Computed values

We ran DFT (PBEsol) on Ga3Co4Ge [R-3m, rhombohedral] and found that its C13 is 126.2 GPa, its C33 is 331.9 GPa, its C44 is 62.66 GPa, its maximum atom-resolved spin moment is 0.506 μ_B, its Poisson's ratio ν_H in the Hill approximation is 0.335 and its longitudinal sound velocity v_l (polycrystalline) is 5.599 km/s.

When MgHgZn2Te2Se2 [P1] is calculated with DFT (PBEsol), the V/N is 27.6 Å^3/atom.

When CaF2-type NiSi2 (-1.5% equibiaxial strain in (001)) is calculated with DFT (PBEsol), the lowest q = 0 optical phonon frequency ν_opt (minus sign if imaginary) is 311.4 cm⁻¹.

When AlMoTi2 [P4/mmm, tetragonal] is calculated with HSE12s, the near-Fermi-level density of states (DOS, window half-width ≈ 0.2 eV) is 0.432 states/eV per atom and the ⟨v_F⟩ is 5.208 10⁵ m/s.

When Mg3ZnHf4Co6 [Pm] is calculated with vdW-DF2, the E_form is -0.21 eV per atom.

We ran r2SCAN meta-GGA on TiFeCoSi [P42/mmc] and found that its near-Fermi-level density of states (DOS, window half-width ≈ 0.4 eV) is 0.672 states/eV per atom.

We ran r2SCAN+rVV10 on CuCo2NbTi [Cmmm, orthorhombic] (remark: doubtful: it includes the strain energy of another functional's geometry) and found that its energy difference ΔE with respect to the Pmc21 ordered configuration is 5.581 meV per atom.

When Ti3Ni4 [I4/mmm] (on the lattice of Ti3Pd4) is calculated with r2SCAN meta-GGA, the C33 is 23.99 GPa, the C44 is 43.39 GPa, the Poisson's ratio ν_H in the Hill approximation is -0.132, the longitudinal sound velocity v_l (polycrystalline) is 3.261 km/s, the transverse acoustic velocity v_T in polycrystalline form is 2.437 km/s and the Debye temperature derived from elastic moduli is 312.6 K.

When VTi2Si3C6 [P3m1] (at 6 GPa) is calculated with DFT (PBEsol), the V/N is 11.0 Å^3/atom.

We ran r2SCAN meta-GGA on NiCo2Fe [I-4m2, tetragonal] and found that its total magnetic moment per atom is 1.75 μ_B/atom.

We ran r2SCAN meta-GGA on gamma''-NbNi3 [I4/mmm] (+2% uniaxial strain along [001]) and found that its strain averaged over the two transverse directions is -0.645 %.

When Fe2VC [Pna2_1, orthorhombic] (under uniaxial strain of -2.25% in the [100] direction) is calculated with r2SCAN meta-GGA (remark: doubtful), the theoretical bandgap energy is 0.00 eV.

We ran DFT (PBEsol) on ordered Sn0.75Ge0.25S [P2/c, monoclinic] and found that its E_form is -0.40 eV per atom.

We ran CHGNet 0.3.0 (machine-learned potential) on GdNbO4 [I41/a] (+2.4% biaxial strain in the (001) plane) and found that its E(ε) − E(0) is 9.958 meV per atom and its average of the two in-plane principal stresses (tension taken as positive) is 4.901 GPa.

In experiments on unstrained NbFeO4 (P2/c), the volume is 10.82 Å³/atom (diffraction). When wolframite-type NbFeO4 (-1% equibiaxial strain in (001)) is calculated with r2SCAN meta-GGA, the V/N is 10.8 Å^3/atom.

Experiment gives Ta (Im-3m) a volume of 18.06 Å³/atom (diffraction). When Ta [Im-3m, cubic] is calculated with spline MEAM (force field), the V/N is 18.4 Å^3/atom.

When 1T-HfS2 [P-3m1, trigonal] is calculated with HSE06+D3, the electron band mass is 0.59 m_0.

We ran DFT (PBEsol) on ordered PbSnAs0.5Sb1.5 [C2/m, monoclinic] and found that its E_form is 0.02 eV per atom.

When NaSeO4 [P-1, triclinic] (constrained to the NaSO4 lattice) is calculated with HSE06 hybrid DFT, the mean NN distance is 1.688 Å and the mean distance between the selenium site and the 3 closest atoms is 1.608 Å.

We ran PBEsol0 on ZnCaSeTe [R3m, rhombohedral] and found that its theoretical bandgap energy is 1.64 eV.

When LaFCl2 [R3m, rhombohedral] is calculated with HSE06+D3, the theoretical bandgap energy is 5.97 eV.

We ran r2SCAN meta-GGA on BeSnPbSe3 [P2_1/m, monoclinic] and found that its electron band mass is 0.34 m_0.

We ran r2SCAN meta-GGA on Cu7Pt2 [Immm, orthorhombic] and found that its near-Fermi-level density of states (DOS, window half-width ≈ 0.2 eV) is 0.434 states/eV per atom, its isotropic shear modulus μ (Hill approximation) is 57.40 GPa, its aggregate Young's modulus Y (VRH) is 155.8 GPa, its Poisson's ratio ν_H in the Hill approximation is 0.357, its longitudinal sound velocity v_l (polycrystalline) is 4.573 km/s and its transverse acoustic velocity v_T in polycrystalline form is 2.154 km/s.

When RuTi3 [Fm-3m, cubic] (P = 2.5 GPa) is calculated with PBEsol+DMFT, the highest long-lived on-site d-electron moment in the paramagnetic (PM) phase is 0.680 μ_B, the largest equal-time local magnetic moment of any d shell is 1.772 μ_B and the ratio of the quasiparticle effective mass to the band mass is 1.390.